{"compound": "tetradymite-type Bi2Se2Te", "system": "sheet, N = 2 layers", "method": "LDA", "ionization energy [eV]": 5.72}
{"compound": "CdZnSeTe", "space_group": "R3m", "system": "(11-20) surface, 6.5 Å film", "method": "HSE06@PBE", "ionization energy [eV]": 5.96}
{"compound": "orthorhombic GeS", "system": "sheet, N = 5 layers", "method": "LDA", "ionization energy [eV]": 5.10, "observed": "GeS (orthorhombic layered, Pnma): ionisation energy 5.74 eV (XPS)"}
{"compound": "AlN", "system": "(10-10) film, around 8 Å in thickness", "method": "r2SCAN", "ionization energy [eV]": 5.86}
{"compound": "alpha-SnS", "space_group": "Pnma", "system": "sheet, 1 layer", "method": "rVV10", "ionization energy [eV]": 4.78, "observed": "SnS (Pnma): ionisation energy 4.71 eV (single crystal, 300 K, XPS)"}
{"compound": "3C-SiC", "space_group": "F-43m", "system": "(110) surface, 4.6 Å film, hydrogen-capped", "method": "PBE", "ionization energy [eV]": 5.25}
{"compound": "WSSe", "system": "neutral W vacancy (VW) in a sheet, 36-atom host supercell", "method": "HSE06", "remark": "doubtful", "ionization energy [eV]": 5.95}
{"compound": "trigonal B2NP(11-20) surface", "space_group": "P3m1, no. 156", "system": "7.2 Å slab", "method": "HSE06", "ionization energy [eV]": 5.34}
{"compound": "rhombohedral Sb2STe2", "space_group": "R3m, no. 160", "system": "sheet, number of layers: 1", "method": "PBE+D3(BJ)", "remark": "doubtful", "ionization energy [eV]": 4.80}
{"compound": "GeSiO4", "space_group": "P-421m", "system": "(001) surface, 5.6 Å film", "method": "PBEsol", "ionization energy [eV]": 8.06}
{"compound": "rhombohedral Pb3Cd2S3Te2(11-20) surface", "space_group": "R3m, no. 160", "system": "8.4 Å slab", "method": "PBEsol", "ionization energy [eV]": 4.85}
{"compound": "InGaAl2N4", "space_group": "I-4", "system": "(100) surface, 6.8 Å film", "method": "PBE0@PBE", "ionization energy [eV]": 5.99}